Computed values

Within MACE-MPA-0 (machine-learned potential), SnSrLi<sub>2</sub>Te<sub>2</sub>Se<sub>2</sub> (Fmm2) is found to have a V/N of 29.1 Å^3/atom. Within HSE06+D3, SeO2 (Pmc21) (+2% uniaxial strain along [010]) is found to have a V/N of 15.0 Å^3/atom. Experiment gives unstrained SeO2 (P42/mbc) a volume of 14.75 Å³/atom (286 K, diffraction). Within r²SCAN+rVV10, NiHfSrAs<sub>2</sub> (I-4m2) is found to have a heat of formation of -0.99 eV atom⁻¹. Within HSE, NiCuAl2 (I-4m2) is found to have a heat of formation of -0.40 eV atom⁻¹.